{"formula": "AlB3N4", "sg": "#187", "xc": "vdW-DF", "remark": "doubtful: it includes the strain energy of another functional's geometry", "ΔHf [eV per atom]": -0.83}
{"formula": "Nb5MoC3P3", "sg": "#156", "xc": "r²SCAN", "ΔHf [eV per atom]": -0.58}
{"formula": "W2MoReS8", "sg": "#8", "xc": "PBE+D3(BJ)", "ΔHf [eV per atom]": -0.82}
{"formula": "HfSi2GeO8", "sg": "#6", "xc": "SevenNet-l3i5 (machine-learned potential)", "ΔHf [eV per atom]": -2.50}
{"formula": "platinum silicide", "sg": "#225", "experiment": "PtSi (Pnma): formation enthalpy = -120 kJ/mol (298.15 K)", "xc": "PBEsol", "remark": "doubtful: it includes the strain energy of another functional's geometry", "ΔHf [eV per atom]": -0.33}
{"formula": "Au2In", "sg": "P63/mmc", "xc": "optB88-vdW", "ΔHf [eV per atom]": -0.08}
{"formula": "Ga2AlN3", "sg": "#186", "xc": "LDA", "ΔHf [eV per atom]": -1.08}
{"formula": "NbSnS4", "sg": "#164", "xc": "r2SCAN+rVV10", "remark": "doubtful: it includes the strain energy of another functional's geometry", "ΔHf [eV per atom]": -0.87}
{"formula": "AlB2-type titanium diboride", "sg": "#191", "experiment": "formation enthalpy = -314.9 kJ/mol (298 K, phase equilibria)", "xc": "PBEsol", "ΔHf [eV per atom]": -1.12}
{"formula": "Ni4GeSi3", "sg": "#6", "xc": "optB88-vdW", "ΔHf [eV per atom]": -0.38}
{"formula": "Cr3NiAl2C", "sg": "#227", "xc": "PBE", "ΔHf [eV per atom]": -0.21}
{"formula": "CsInCl2", "sg": "#63", "xc": "PBE", "ΔHf [eV per atom]": -1.38}
{"formula": "AgCu2Ni", "sg": "#216", "xc": "SevenNet-0 (machine-learned potential)", "ΔHf [eV per atom]": 0.20}
{"formula": "Ga7P4Sb3", "sg": "Cm", "case": "Cm order with 57% unlike pairs", "xc": "PBEsol", "remark": "doubtful: it includes the strain energy of another functional's geometry", "ΔHf [eV per atom]": -0.23}
{"formula": "GeAl2Te4", "sg": "#166", "xc": "r2SCAN+rVV10", "remark": "doubtful: it includes the strain energy of another functional's geometry", "ΔHf [eV per atom]": -0.09}
{"formula": "TiWIrCu", "sg": "#99", "xc": "RPBE", "ΔHf [eV per atom]": -0.08}
{"formula": "Ta2O5", "sg": "I4/mmm", "experiment": "Ta2O5 (β): formation enthalpy = -489 kcal/mol (powder, 298.15 K, combustion bomb calorimetry)", "xc": "PBE", "ΔHf [eV per atom]": -2.69}
{"formula": "TaSbO5", "sg": "#6", "xc": "r²SCAN", "remark": "doubtful: it includes the strain energy of another functional's geometry", "ΔHf [eV per atom]": -2.26}
{"formula": "InBAl2Sb4", "sg": "#25", "xc": "revPBE", "ΔHf [eV per atom]": 0.05}
{"formula": "Ge4SSe2Te", "sg": "#6", "xc": "PBEsol", "remark": "doubtful: it includes the strain energy of another functional's geometry", "ΔHf [eV per atom]": -0.19}
{"formula": "NaTl3Li4S4", "sg": "#215", "xc": "PET-OMAD-S+D3(BJ) (machine-learned potential)", "ΔHf [eV per atom]": -0.71}
{"formula": "indium nitride", "sg": "#187", "case": "starting prototype: WC", "experiment": "InN (P63mc): formation enthalpy = -4.8 kcal/mol (298 K)", "xc": "PET-OMat-S (machine-learned potential)", "remark": "doubtful: it includes the strain energy of another functional's geometry", "ΔHf [eV per atom]": 0.58}
{"formula": "YNb", "sg": "#8", "xc": "PBE", "ΔHf [eV per atom]": 0.30}
{"formula": "In2Al2O3S3", "sg": "#146", "xc": "RPBE", "remark": "doubtful: it includes the strain energy of another functional's geometry", "ΔHf [eV per atom]": -1.11}
{"formula": "Ga6PAs5", "sg": "#156", "xc": "r²SCAN", "ΔHf [eV per atom]": -0.45}
{"formula": "SnSi7C8", "sg": "#6", "xc": "SevenNet-0 (machine-learned potential)", "ΔHf [eV per atom]": -0.09}
{"formula": "Co2Bi3O7", "sg": "Cmc21", "xc": "PBE+U", "ΔHf [eV per atom]": -1.43}
{"formula": "Ga3AlN4", "sg": "#156", "xc": "PBEsol", "ΔHf [eV per atom]": -0.85}
{"formula": "SnPbSi", "sg": "#6", "xc": "LDA", "remark": "doubtful: it includes the strain energy of another functional's geometry", "ΔHf [eV per atom]": 0.28}
{"formula": "ZnSiO3", "sg": "Imm2", "case": "started as Imm2", "experiment": "ZnSiO3 (phase not stated): formation enthalpy = -2.612 eV/atom (298 K)", "xc": "RPBE", "remark": "doubtful: it includes the strain energy of another functional's geometry", "ΔHf [eV per atom]": -1.83}
{"formula": "Na2Cd3Te4", "sg": "#215", "xc": "r2SCAN+rVV10", "ΔHf [eV per atom]": -0.66}
{"formula": "TiZr5N6", "sg": "#12", "xc": "LDA", "ΔHf [eV per atom]": -2.41}